ZrNi5 in Cmmm / PET-OMAD-S (machine-learned potential) / volume 11.8 Å³/atom
BaSrAg2S2Se in Cm / PBEsol / hole mass (harmonic mean over directions) 0.754 m_e / shear modulus (Hill average) 21.80 GPa / Young's modulus (Hill average) 56.92 GPa / highest zone-centre vibration of the computed cell 264.1 cm⁻¹ / energy of mixing from Ba2Ag2S2Se and Sr2Ag2S2Se in the C2/m structure 4.475 meV/atom / Poisson's ratio (Hill average) 0.306
In3GaAl2N6 in P3m1 / r2SCAN / volume 13.1 Å³/atom
Na2ScSbSe4 in P2/m / PBEsol (remark: doubtful) / hole mass (harmonic mean over directions) 0.327 m_e
CaCo2Ge2 in I4/mmm, keeping the BaCo2Ge2 lattice / HSEsol (remark: without LO-TO splitting) / highest zone-center phonon 301 cm-1
Ra2SrBr6 in P-62m, keeping the Ba2SrBr6 lattice / HSE06+BSE / refractive index at 589 nm with excitons 2.050
cristobalite-type BAsO4 in I-4, +1.2% isotropic strain within the (110) plane / PET-MAD-S 1.6 (machine-learned potential) / volume 11.7 Å³/atom [observed: unstrained BAsO4 (I-4): volume 11.26 Å³/atom (diffraction)]
TiSSe in Pmn2_1 / r²SCAN+D3(BJ) / density of states within about 0.4 eV of the Fermi level 0.265 states/eV per atom
VFe3 in Pm-3m, +1% strain along the [111] axis, no transverse cell relaxation / CHGNet 0.3.0 (machine-learned potential) / energy relative to the unstrained cell 0.971 meV/atom / uniaxial stress, positive in tension 2.251 GPa
Pb2SnBr6 in R-3m / LDA (remark: without LO-TO splitting) / highest zone-center phonon 168 cm-1
CaSnO3 in R-3, -1% uniaxial strain along [11-20] / PBEsol / energy relative to the unstrained cell 0.664 meV/atom / uniaxial stress, positive in tension -1.577 GPa
LaRuCoAs2 in I-4m2 / PBEsol / elastic constant C33 118.5 GPa / elastic constant C44 47.94 GPa / Drude plasma energy (mean over directions) 3.288 eV / Drude plasma energy (in the basal plane) 3.113 eV / Drude plasma energy (along c) 3.611 eV / resistivity times mean free path, ρλ (mean over directions) 20.84 10⁻¹⁶ Ω m²
Ag2HgGeSe3Te in Cm / PET-OMAD-S (machine-learned potential) / formation energy -0.14 eV/atom
LiNCO in Cmcm / PBEsol / mean electronic relative permittivity 2.844 / long-wavelength refractive index (mean over directions) 1.686 / lowest optical phonon at the zone centre (negative if imaginary) 62.24 cm⁻¹
ZrTi3N2S2 in P3m1 / optB88-vdW / volume 13.0 Å³/atom
Re5Ga in Cmmm, +3% isotropic strain within the (100) plane / r2SCAN / longest distance from Re to its first shell of neighbours 2.863 Å / strain normal to the (100) plane -3.399 %
TaAs in I4_1md / PBEsol / elastic constant C44 95.71 GPa / Poisson's ratio (Hill average) 0.278 / longitudinal speed of sound in a polycrystal 5.106 km/s / transverse speed of sound in a polycrystal 2.831 km/s / elastic Debye temperature 364.5 K
Ga5P4As in I-4m2 / r²SCAN+SOC / formation energy -0.51 eV/atom
Fe2SnSi3 in I4mm / PBEsol / calculated band gap 0.00 eV
Sb2Sc2Se3STe2 in Cm / AK13 / hole mass (harmonic mean over directions) 0.631 m_e
Sc4PdNi2Cu in R-3m, -0.5% isotropic strain within the (10-10) plane / MACE-MPA-0 (machine-learned potential) / lowest optical phonon at the zone centre (negative if imaginary) 70.99 cm⁻¹
MgAg2GeSSe3 in Cm, on the lattice of MgAg2SiSSe3 / HSE06 / mean distance to the nearest neighbour 2.378 Å / mean distance from the Ge site to its 4 nearest neighbours 2.328 Å
Ag2Pd3Sn2 in R3m / OFR2 / formation energy -0.32 eV/atom
ZrTi2Ni3Si3 in P3m1, +3% isotropic strain within the (0001) plane / HSE06 / calculated smallest direct gap 1.410 eV
wurtzite MgSe in P63mc, -1.2% biaxial strain in the (10-10) plane / evGW0@PBEsol / calculated band gap 4.28 eV [observed: unstrained MgSe (zinc blende, F-43m): band gap 4.05 eV (300 K)]
In4GeO8 in C2/m / PBEsol (remark: doubtful) / hole mass (harmonic mean over directions) 4.960 m_e
ScSbF6 in C2/m / r2SCAN / static dielectric constant 17.5
InVO4 in F-43m / r2SCAN (remark: without LO-TO splitting) / highest zone-center phonon 1002 cm-1 [observed: InVO4 (Cmcm): highest zone-centre phonon 918 cm⁻¹ (Raman)]
Mg2SSe in P-4m2, under uniaxial strain of +2.4% in the [001] direction / vdW-DF2 / volume 26.3 Å³/atom
Sc2InAlN4 in R3m / PBEsol / electron effective mass 0.43 m_e
MnFe2Ni in I4/mmm / MEAM (force field) / volume 11.8 Å³/atom
KGaSnSeS3 in P1 / r2SCAN / formation energy -0.87 eV/atom